DFT results

Formula  Space group  Case  expt.  Method  Remark  Result
cotunnite-type CaH$_{2}$  -  -  -  PBE+D3(BJ)  -  m$_{h}$* (harmonic average over directions) 1.792 m₀
Na$_{6}$ZnSn$_{2}$  C2/m  -2.4% equibiaxial strain in (010)  unstrained Na6ZnSn2 (C2/m): volume = 28.26 Å³/atom (293 K, diffraction)  GGA-PBEsol  -  V/N 26 Å³/atom
Si$_{4}$CSn$_{3}$  Pm  at p = 2 GPa  -  r2SCAN+rVV10  -  V/N 21 Å³/atom
TiO  Pm-3m  -  -  GGA-PBE  doubtful: it includes the strain energy of another functional's geometry  relative energy E$_{rel}$ (reference: C2/m structure) 84.64 meV/atom
Eu$_{2}$IrGa$_{3}$  P6$_{3}$/mmc  -  -  PBE+U  -  magnetization M 2.4 Bohr magnetons per atom
PbCdS$_{2}$O$_{6}$  Pm  +1.5% equibiaxial strain in (001)  -  revPBE  -  calculated direct band gap 3.337 eV
ordered Hf$_{0.5}$Ti$_{0.5}$O$_{2}$  P2/c  -0.5% [001] uniaxial strain  -  GGA-PBE  -  energy relative to the unstrained structure 0.243 meV/atom; uniaxial stress σ (positive in tension) -1.188 GPa
CaCO$_{3}$  Pnma  ε$_{biax}$ = +2.4% in the (001) plane, all other strains zero  -  HSE06@PBE  -  calculated VBM–CBM gap 6.9 eV
hcp Cd  -  -  -  GGA-PBEsol  -  lowest optical-branch frequency at the BZ center (negative for an imaginary mode) 41.50 cm-1
InAlBN3  Cm  -  -  PET-OMAD-S+D3(BJ) (machine-learned potential)  -  Voigt–Reuss–Hill shear modulus 94.30 GPa; Young's modulus (Voigt–Reuss–Hill average) 246.6 GPa; Poisson's ratio (Voigt–Reuss–Hill average) 0.308; polycrystalline longitudinal sound velocity 7.900 km s⁻¹; transverse sound velocity v$_{t}$ of the polycrystalline aggregate 4.164 km s⁻¹; θ$_{D}$ from elastic constants 645.4 K
Cu4NH  P-43m  +1.2% biaxial strain in the (001) plane  -  GGA-PBEsol  -  lowest optical-branch frequency at the BZ center (negative for an imaginary mode) 49.82 cm-1
ordered BiAsSe$_{0.5}$Te$_{2.5}$  -  isolated sheet, keeping the Bi$_{2}$Sb$_{2}$SeTe$_{5}$ lattice  -  optB86b-vdW  -  calculated VBM–CBM gap 0.4 eV
LaAl$_{3}$C$_{3}$  P6$_{3}$/mmc  -  -  GGA-PBEsol  -  V/N 13 Å³/atom
Sn3GeSi2  P3m1  +1% biaxial strain in the (10-10) plane  -  GGA-PBEsol  -  V/N 28 Å³/atom
BiO$_{2}$  P4$_{2}$/mnm  uniaxial strain ∥ [001]: +3.6%, transverse dimensions constant  -  r²SCAN  -  D(E) averaged from about 0.2 eV below to about 0.2 eV above E$_{F}$ 0.362 states/eV per atom; uniaxial stress σ (positive in tension) 8.818 GPa
ordered Sn$_{0.5}$Ge$_{0.5}$ZrO$_{4}$  Pmm2  -  -  GGA-PBEsol  -  electron effective mass m* 0.29 m₀
L12 MgAg$_{3}$  -  ε$_{biax}$ = +1.5% in the (001) plane, all other strains zero  -  WC  -  D(E) averaged from about 0.2 eV below to about 0.2 eV above E$_{F}$ 0.289 states/eV per atom; average v$_{F}$ 12.50 10⁵ m/s
Li$_{4}$VCr$_{3}$O$_{8}$  C2  -  -  PBE+U  -  ΔE$_{f}$ -2.4 eV atom⁻¹
GdLaO$_{3}$  P3m1  -  -  SevenNet-0 (machine-learned potential)  without LO-TO splitting  maximum zone-center phonon frequency (no LO-TO splitting) 448 cm-1
TiCu  R-3m  -  -  revTPSS  -  calculated VBM–CBM gap 0.0 eV
KAgF$_{2}$  P-3m1  -  -  GGA-PBEsol  -  electron effective mass m* 0.56 m₀
Cu2CoSnS4  Fmm2  +1% biaxial strain in the (001) plane  -  SCAN  -  magnetization M 0.0 Bohr magnetons per atom
orthorhombic AuTe2I  #51  -1.2% (001) biaxial strain  -  GGA-PBE  doubtful  D(E) averaged from about 0.2 eV below to about 0.2 eV above E$_{F}$ 0.125 states/eV per atom
ordered Ga$_{0.5}$Al$_{0.5}$P  P3m1  -  -  PET-OMat-S (machine-learned potential)  without LO-TO splitting  maximum zone-center phonon frequency (no LO-TO splitting) 426 cm-1